Simulation summary

## Ba3MgAg2 (P4/mmm)
r2SCAN results
cell volume per atom: 36.6 Å³/atom

## BeZn3Se4 (Pm), (010) plane strained biaxially by +2.4%
PBEsol results
cell volume per atom: 21.6 Å³/atom

## ordered CaS0.5Se0.5 (P4/mmm), (001) plane strained biaxially by -1.5%
r2SCAN results
cell volume per atom: 24.1 Å³/atom

## CaPb2Cl6 (C2/m)
rVV10 results
cell volume per atom: 29.3 Å³/atom

## FrLi3S2 (P-3m1), -1% biaxial strain in the (10-10) plane
r2SCAN results
cell volume per atom: 33.3 Å³/atom

## AuAsTe4 (C2/m), under 4.5 GPa
PBEsol results
cell volume per atom: 24.7 Å³/atom

## GaBP2 (P-4m2)
r2SCAN results
cell volume per atom: 15.6 Å³/atom

## Pd4ZnCuAl2 (Cmmm)
r2SCAN results
cell volume per atom: 13.8 Å³/atom

## hexagonal Mg3BN3, under 12 GPa
HSE06 results
cell volume per atom: 11.3 Å³/atom
experiment: Mg3BN3 (P63/mmc) at ambient pressure: volume = 12.46 Å³/atom (diffraction)

## YAlSi (P-6m2)
r²SCAN+D3(BJ)-ATM results
cell volume per atom: 19.8 Å³/atom
experiment: YAlSi (Cmcm): volume = 19.57 Å³/atom (diffraction)

## Ca2V2O7 (P-1)
r2SCAN results
cell volume per atom: 13.1 Å³/atom

## full-Heusler TaFe2Al (Fm-3m), (110) plane strained biaxially by +1.6%
r2SCAN results
cell volume per atom: 12.9 Å³/atom

## RbCsNa2SeS (Imm2)
PBEsol results
cell volume per atom: 30.0 Å³/atom

## MoAg2Cu (I4/mmm)
r²SCAN-L results
cell volume per atom: 15.7 Å³/atom

## Ba3Ti2S7 (I4/mmm), under 1 GPa
optB88-vdW results
cell volume per atom: 24.3 Å³/atom

## scheelite-type BaMoO4 (I41/a)
PBEsol results
cell volume per atom: 16.3 Å³/atom
experiment: volume = 16.67 Å³/atom (298 K, diffraction)

## Au2Cu3 (I4/mmm), at 3 GPa
PBEsol results
cell volume per atom: 13.4 Å³/atom

## TiGe2 (P6222)
PET-MAD-S 1.6 (machine-learned potential) results
cell volume per atom: 15.8 Å³/atom
experiment: TiGe2 (Fddd): volume = 15.97 Å³/atom (diffraction)

## Au5Tl (Cmmm)
PET-OMat-S (machine-learned potential) results
remark: doubtful: it relaxed to a cell whose proportions differ from the given one's by over 8%
cell volume per atom: 19.4 Å³/atom

## In2GaN3 (P-3m1), under 5 GPa
GFN1-xTB (tight binding) results
cell volume per atom: 12.6 Å³/atom

## CaY2SnN (P4/mmm)
rSCAN results
cell volume per atom: 22.2 Å³/atom

## MgRh2In (Fm-3m)
HSE12 results
cell volume per atom: 15.4 Å³/atom

## moganite (SiO2) (C2/c), +1% biaxial strain in the (010) plane
MACE-MPA-0 (machine-learned potential) results
cell volume per atom: 14.0 Å³/atom
experiment: unstrained SiO2 (C2/c): volume = 12.67 Å³/atom (298 K, diffraction)

## WMoSi2C4 (P3m1)
WC results
cell volume per atom: 11.6 Å³/atom

## SiGeO4 (C2221)
PBEsol results
cell volume per atom: 14.6 Å³/atom

## Cs2TlInBr4 (P2/m)
r2SCAN results
cell volume per atom: 42.5 Å³/atom

## ordered WSi1.75Ge0.25 (Imm2)
PBEsol results
cell volume per atom: 13.6 Å³/atom

## ZnPb2Sn2Te5 (Imm2)
r2SCAN results
cell volume per atom: 32.0 Å³/atom

## SrZrF6 (Fm-3m)
r2SCAN results
cell volume per atom: 21.8 Å³/atom

## Zr4PdZn (P4/mmm)
r²SCAN+D3(BJ) results
cell volume per atom: 19.8 Å³/atom

## BeZn2STe2 (P63mc), (11-20) plane strained biaxially by -3%
HSE06 results
cell volume per atom: 22.8 Å³/atom

## Bi4O7 (P-1), (100) plane strained biaxially by -1.5%
PBEsol results
cell volume per atom: 15.1 Å³/atom
experiment: unstrained Bi4O7 (P-1): volume = 15.47 Å³/atom (diffraction)